First-principles data

Within r2SCAN meta-GGA, an orthorhombic HfO<sub>4</sub>Sn(010) slab in No. 30 (film thickness 4.9 Å) is found to have an ionization energy of 8.0 eV.
Within SevenNet-0 (machine-learned potential), gallium at the zinc position in monoclinic Mg<sub>3</sub>O<sub>4</sub>Zn in No. 10 (1 of 4 replaced) is found to have a substitution energy of 1.2 eV.
Within PBE+D3(BJ), trigonal Mo<sub>2</sub>NbS<sub>8</sub>Zr in No. 156 is found to have a cell length a of 3.280 angstrom and a unit-cell parameter c of 23.96 angstrom.
an orthorhombic AlIn<sub>2</sub>N<sub>3</sub>(100) slab in No. 36 (film thickness 15.3 Å) was studied in PW91, where its calculated energy band gap equals 1.0 eV.
Within r2SCAN meta-GGA, TaSi4C5 in P3m1 is found to have a cell length a of 3.125 angstrom and a unit-cell parameter c of 13.13 angstrom.
Within DFT (PBE), cubic Al<sub>2</sub>IrLi in No. 225 is found to have a cell length a of 6.041 angstrom. When Al2IrLi (Fm-3m) is measured, a = 6.006 Å (diffraction).
monoclinic ferroelectric PS<sub>3</sub>Sn was studied in r²SCAN+rVV10, where its cell length a equals 6.537 angstrom, its lattice parameter b equals 7.463 angstrom, its unit-cell parameter c equals 11.52 angstrom and its lattice parameter β (conventional cell) equals 123.8 deg. As measured, PS3Sn (Pc) has a = 9.378, b = 7.488, c = 6.513 Å (ferroelectric monoclinic Pn, Pn setting, x-ray diffraction, on the paper's own axes).
orthorhombic BeCd<sub>2</sub>SSe<sub>2</sub> in No. 44 was studied in DFT (PBEsol) (remark: doubtful: it includes the strain energy of another functional's geometry), where its ΔH<sub>f</sub> equals -0.6 eV atom⁻¹.
Within DFT-LDA, an ε-Cu<sub>3</sub>Sn(100) slab in No. 59 (film thickness 6.4 Å) is found to have a D(E) averaged from about 0.2 eV below to about 0.2 eV above E<sub>F</sub> of 0.369 states/eV per atom.
Within PBE+D3, CdHgZnTe3 in P1 (remark: doubtful: it includes the strain energy of another functional's geometry) is found to have an enthalpy of mixing ΔH<sub>mix</sub> from the Cc end members Cd<sub>2</sub>ZnTe<sub>3</sub> and Hg<sub>2</sub>ZnTe<sub>3</sub> of 1.781 meV per atom.
The (100) surface of Na3VO4 in I-42m (5.0 Å film) was studied in DFT (PBEsol), where its specific surface energy equals 0.7 J m-2.
Within DFT (PBEsol), a rhombohedral AlGaN<sub>2</sub>(11-20) slab in No. 166 (film thickness 7.3 Å) (remark: doubtful: the gap is so narrow that the bands may be crossed or inverted) is found to have a calculated energy band gap of 0.0 eV.
Within DFT (PBE), Si substituting for As (site 2 of 3) in W2As3 in C2/m (5.56% Si) is found to have a D(E) averaged from about 0.4 eV below to about 0.4 eV above E<sub>F</sub> of 0.408 states/eV per atom.
Within r2SCAN meta-GGA, AlB2-type ZrB2 in P6/mmm is found to have a D(E) averaged from about 0.4 eV below to about 0.4 eV above E<sub>F</sub> of 0.087 states/eV per atom.
Within DFT-LDA, WMoN2 in P3m1 is found to have a D(E) averaged from about 0.4 eV below to about 0.4 eV above E<sub>F</sub> of 0.363 states/eV per atom.
A 2D sheet of 3R-molybdenum(IV) sulfide in No. 160 (2-layer) was studied in r2SCAN meta-GGA (remark: doubtful), where its ionization energy equals 5.6 eV. In experiments on MoS2 (2H monolayer, P63/mmc), the ionisation energy is 6.02 eV (monolayer, UPS).
Within DFT (PBE), orthorhombic NbS<sub>8</sub>VW<sub>2</sub> in No. 25 (remark: doubtful) is found to have a spin polarization near E<sub>F</sub> of -3.69 % and a largest atomic spin magnetic moment of 0.233 μ_B.
Iron at the copper position in orthorhombic Al<sub>4</sub>CuW in No. 67 (1 of 6 replaced) was studied in DFT (PBEsol), where its D(E) averaged from about 0.4 eV below to about 0.4 eV above E<sub>F</sub> equals 0.406 states/eV per atom.
a monoclinic GeSiTi(001) slab in No. 13 (film thickness 9.0 Å) was studied in DFT (PBEsol), where its D(E) averaged from about 0.2 eV below to about 0.2 eV above E<sub>F</sub> equals 0.571 states/eV per atom.
a monoclinic As<sub>2</sub>GaIn<sub>3</sub>Sb<sub>2</sub>(010) slab in No. 8 (film thickness 11.0 Å) was studied in r2SCAN meta-GGA, where its average distance from each atom to its closest neighbor equals 2.596 angstrom, its distance between the top and bottom atomic planes of the slab equals 9.665 angstrom and its minimum distance between any two atoms equals 2.416 angstrom.
a B1 scandium mononitride(001) slab (film thickness 11.3 Å) was studied in DFT (PBE) (remark: doubtful: the gap is so narrow that the bands may be crossed or inverted), where its calculated E<sub>g</sub>^dir equals 0.036 eV. Experiment gives bulk ScN (rock-salt, Fm-3m) a smallest direct gap of 2.1 eV.
Within DFT (PBE), HfSnGe2O8 in I-4 is found to have a cell length a of 4.866 angstrom and a unit-cell parameter c of 10.79 angstrom.
Within DFT (PBEsol), a beta-tin elemental silicon(001) slab (film thickness 7.2 Å) is found to have an average distance from each atom to its closest neighbor of 2.435 angstrom, a distance between the top and bottom atomic planes of the slab of 6.450 angstrom and a minimum distance between any two atoms of 2.409 angstrom.
Within WC, a trigonal C<sub>2</sub>HfSi(11-20) slab in No. 156 (film thickness 8.4 Å) is found to have an ionization energy of 3.9 eV.
triclinic BiSbSeTe<sub>2</sub> in No. 1 was studied in r²SCAN+D3(BJ), where its calculated occupied-unoccupied gap equals 0.182 eV.
tetragonal scheelite bismuth orthovanadate was studied in DFT (PBEsol), where its V/N equals 13 Å3/atom. Experiment gives BiVO4 (Pbcn) a volume of 13.51 Å³/atom (diffraction).
Within PBE0@PBE, a hexagonal C<sub>2</sub>SiZr(11-20) slab in No. 186 (film thickness 8.2 Å) is found to have a CBM depth below vacuum of 2.1 eV.
A neutral selenium-on-lead antisite defect (next to 5 S and 1 Se) in triclinic Pb<sub>3</sub>S<sub>2</sub>Se in No. 2 (36-atom supercell, elemental reference states) was studied in PW91 (remark: doubtful: it includes the strain energy of another functional's geometry), where its defect formation enthalpy ΔH<sub>f</sub> equals 2.7 eV.
Within MACE-MPA-0 (machine-learned potential), an α-PbO2-type titania(100) slab (film thickness 4.5 Å) is found to have a specific surface energy of 0.9 J m-2. As measured, TiO2 (rutile, P42/mnm) has a mean surface energy of 2.2 J/m² (surface enthalpy).
Within DFT (PBE), the (100) surface of Pd2GeSi in Pmn21 (5.2 Å film) is found to have a D(E) averaged from about 0.2 eV below to about 0.2 eV above E<sub>F</sub> of 0.380 states/eV per atom.
Within MACE-MPA-0+D3(BJ) (machine-learned potential), orthorhombic Be<sub>2</sub>Mg<sub>3</sub>O<sub>5</sub> in No. 44 is found to have a G<sub>Hill</sub> of 57.05 GPa, a Hill Young's modulus E<sub>H</sub> of 148.1 GPa, a largest normal-mode wavenumber at the simulation cell's Brillouin-zone center of 833.5 cm^-1, a Hill-averaged Poisson ratio of 0.298, an aggregate compressional wave velocity V<sub>P</sub> of 8.206 km/s and an aggregate shear-wave velocity V<sub>S</sub> of 4.399 km/s.
a hexagonal CoRh(11-20) slab in No. 187 (film thickness 9.2 Å) was studied in DFT (PBEsol), where its D(E) averaged from about 0.2 eV below to about 0.2 eV above E<sub>F</sub> equals 1.398 states/eV per atom, its spin polarization near E<sub>F</sub> equals -31.21 % and its largest atomic spin magnetic moment equals 2.020 μ_B.